| crystal | space group | system | theory | remark | result | measured |
|---|---|---|---|---|---|---|
| F8HfNa3 | #63 | - | PBE | - | a-axis lattice constant 7.518 Å; b-axis lattice constant 14.43 Å; lattice parameter c 7.109 Å; mass density 3.441 g/cm³; avg. NN distance rNN 2.082 Å; d_min(Hf–first shell) 1.992 Å | - |
| Pt5S4 | #14 | - | PET-OMAD-S (machine-learned potential) | without LO-TO splitting | top zone-centre optical mode 379 cm⁻¹ | - |
| cubic perovskite O3PbTi | - | - | PBEsol+U+SOC | - | V/N 12.2 Å³ per atom | O3PbTi (P4mm): volume 12.62 Å³/atom (298 K, diffraction) |
| Mg2CdO3 | C2/m | +0.75% biaxial strain in the (100) plane | PBEsol | - | total energy per atom referenced to zero strain 0.860 meV/atom; average in-plane stress (tensile positive) 1.895 GPa | - |